DFT results

Within r²SCAN, SrZr4N6 [P2/m, monoclinic] is found to have an atomic volume of 14.8 Å³ per atom.
K2BeTiO4 [Pca21, orthorhombic] was studied in r²SCAN+rVV10, where its atomic volume equals 13.7 Å³ per atom.
rock-salt MgSe [Fm-3m, cubic] was studied in r²SCAN, where its atomic volume equals 20.5 Å³ per atom.
Within r²SCAN+rVV10, YAlI6 [P-1, triclinic] is found to have an atomic volume of 41.4 Å³ per atom.
BaAc6Sb4Te2Se [I4/mmm, tetragonal] was studied in r²SCAN+rVV10, where its atomic volume equals 37.9 Å³ per atom.
Within r²SCAN, Mg16Al13 [I-43m, cubic] is found to have an atomic volume of 19.6 Å³ per atom.
Within r²SCAN, ErOs [Pm-3m, cubic] is found to have an atomic volume of 18.9 Å³ per atom.
Within HSEsol, BaCu2O4 [Imma, orthorhombic] is found to have an atomic volume of 15.2 Å³ per atom.
chalcostibite CuSbS2 was studied in r²SCAN+D4, where its atomic volume equals 20.6 Å³ per atom. In experiments on it, the volume is 20.70 Å³/atom (diffraction).
Within r²SCAN+rVV10, Ti5Ru10Sn2Si3 [C2/m] is found to have an atomic volume of 14.0 Å³ per atom.
Ni8H7 [Fm-3m, cubic] was studied in r²SCAN, where its atomic volume equals 6.5 Å³ per atom.
Sc2(CN2)3 [R-3c, rhombohedral] was studied in HSE06, where its atomic volume equals 13.6 Å³ per atom.
BiZn2Ta3O12 [P-421m, tetragonal] was studied in r²SCAN, where its atomic volume equals 11.8 Å³ per atom.
Cs2RbCuWTeS4 [P21/m] was studied in PBEsol, where its atomic volume equals 34.5 Å³ per atom.
LaI2Cl [I4/m] was studied in r²SCAN+rVV10, where its atomic volume equals 37.9 Å³ per atom.
Within r²SCANh, PdGa15RhSn7O40 [P1] is found to have an atomic volume of 11.9 Å³ per atom.
BeAl2SiO6 [C2, monoclinic] was studied in r²SCAN+rVV10, where its atomic volume equals 8.5 Å³ per atom.
YAlF6 [R-3] was studied in r²SCAN, where its atomic volume equals 14.5 Å³ per atom.
Cu4Si5O12 [I-4, tetragonal] was studied in HSE06, where its atomic volume equals 23.9 Å³ per atom.
Within r²SCAN, SrNb7Mo2NS17 [Cm, monoclinic] is found to have an atomic volume of 21.7 Å³ per atom.
CoNi [P4/nmm, tetragonal] was studied in r²SCAN, where its atomic volume equals 10.6 Å³ per atom.
ScZr2Ga [P4/mmm, tetragonal] was studied in r²SCAN, where its atomic volume equals 20.5 Å³ per atom.
Ba2La2Sb3 [I-4, tetragonal] was studied in r²SCAN, where its atomic volume equals 36.8 Å³ per atom.
NaMg2GaTe4 [C2/m, monoclinic] was studied in r²SCAN+rVV10, where its atomic volume equals 33.4 Å³ per atom.
Within vdW-DF-cx, HfTe3 [P21/m, monoclinic] is found to have an atomic volume of 28.0 Å³ per atom.
Fe9Ni8Te4 [P4/m, tetragonal] was studied in r²SCAN, where its atomic volume equals 15.1 Å³ per atom.
CaMgSnS4 [P2/m, monoclinic] was studied in r²SCAN+rVV10, where its atomic volume equals 22.3 Å³ per atom.
Be3SeS2 [Cmc21] was studied in HSE06, where its atomic volume equals 15.2 Å³ per atom.
Within r²SCAN, YAg2Sn5Te8 [I4/mmm, tetragonal] is found to have an atomic volume of 30.7 Å³ per atom.
Within r²SCAN+rVV10, SnSe2 [I-42d] is found to have an atomic volume of 30.7 Å³ per atom. In experiments on SnSe2 (P-3m1), the volume is 25.74 Å³/atom (diffraction).
Within r²SCAN, WMn2Pt5 [Cmmm] is found to have an atomic volume of 14.9 Å³ per atom.
Cu6GaGe [R-3m, rhombohedral] was studied in r²SCAN, where its atomic volume equals 12.3 Å³ per atom.